[PBEsol] Ta3Nb3As3Sb2P (C2): volume = 18.0 Å3/atom
[HSE06] MoTeS4 (P2/m), +3% biaxial strain in the (100) plane, other dimensions held: largest local magnetic moment (spin contribution) = 1.914 μ_B
[r2SCAN+D3(BJ)] CsRb3S2 (P-4m2): E_f = -1.28 eV per atom
[HSE06] NbHfB2 (Amm2): density of states within about 0.2 eV of the Fermi energy = 0.281 states/eV per atom, average Fermi velocity = 6.213 10⁵ m/s
[PET-OMAD-S+D3(BJ) (machine-learned potential)] Ga2AsSb (P-4m2), biaxial ε∥ = +2.25%, (001) plane: κl,avg (300 K) = 15.96 W/m·K, 300 K lattice thermal conductivity (LTC) transverse to the c axis = 17.05 W/m·K, c-axis κ_lat at room temperature = 13.77 W/m·K, average lattice thermal conductivity of the isotopically pure crystal at room temperature = 16.21 W/m·K
[PBEsol] CaCuO2 (Cmmm): density of states within about 0.4 eV of the Fermi energy = 0.187 states/eV per atom
[HSE06] Mg4SeTe3 (P-4m2): calculated band-gap energy = 3.03 eV
[PBEsol] MgCd3Te4 (Amm2): lowest ω_opt(Γ) (< 0 if imaginary) = 27.58 1/cm, κl,avg (300 K) = 4.496 W/m·K, average lattice thermal conductivity of the isotopically pure crystal at room temperature = 4.571 W/m·K
[r2SCAN+SOC] YScPdCu (Amm2): density of states within about 0.2 eV of the Fermi energy = 0.673 states/eV per atom, average Fermi velocity = 3.813 10⁵ m/s
[PET-OMat-S (machine-learned potential)] RbY2TlSe4 (P-6m2): arithmetic mean of the Voigt and Reuss shear moduli = 21.04 GPa, E_Hill = 52.94 GPa, C11 = 66.47 GPa, C12 = 22.42 GPa, C13 = 21.26 GPa, C33 = 64.96 GPa
[PBEsol] TaNbRu (Fmm2): volume = 16.2 Å3/atom
[HSE06] BaCu3O4 (Cmmm), ε_[001] = +1.5%, uniaxial (remark: doubtful): calculated band-gap energy = 2.65 eV
[HSE06] SrMg2H6 (P4/mmm), at p = 12 GPa: calculated band-gap energy = 3.66 eV
[r2SCAN] CuInAl2Ga2O8 (Imm2): mean interatomic distance between gallium and its 6 nearest neighbouring atoms = 2.000 Å
[r2SCAN] LaRuBN (P4/nmm): E_f = -1.03 eV per atom
[HSE06+D3(BJ)] Cu2TeI6 (R-3): B0 = 21 GPa
[r2SCAN+D3(BJ)] AgNCO (Cmcm), biaxial ε∥ = -2%, (100) plane: calculated band-gap energy = 2.43 eV; vs expt.: unstrained AgNCO (Cmcm): optical gap 4.0 eV (optical)
[AFQMC] AlSb (P42/mnm): E_coh per atom = 3.404 eV per atom; vs expt.: AlSb (ZnS type, F-43m): cohesive energy 160 kcal/mol (atomization enthalpy at 298 K, thermochemical cycle)
[r2SCAN+D4] hexagonal ZnSe, biaxial ε∥ = -4.5%, (10-10) plane: E_strained − E_unstrained = 35.53 meV/atom, avg. in-plane stress (+ = tension) = -5.738 GPa
[HSEsol] Cs2BiSbN2 (Cm): calculated band-gap energy = 0.00 eV
[r2SCAN] Ti2Ge3C5 (P3m1): lowest ω_opt(Γ) (< 0 if imaginary) = 90.79 1/cm, κl,avg (300 K) = 90.28 W/m·K, 300 K lattice thermal conductivity (LTC) transverse to the c axis = 113.3 W/m·K, average lattice thermal conductivity of the isotopically pure crystal at room temperature = 144.9 W/m·K
[r2SCAN] In2GaN3 (P3m1): E_f = -0.20 eV per atom
[PBEsol] Lu2Ni2Al (Immm): volume = 17.1 Å3/atom
[PBEsol] Ru3Ir (Pmm2): bulk resistivity at room temperature = 6.9 micro-ohm cm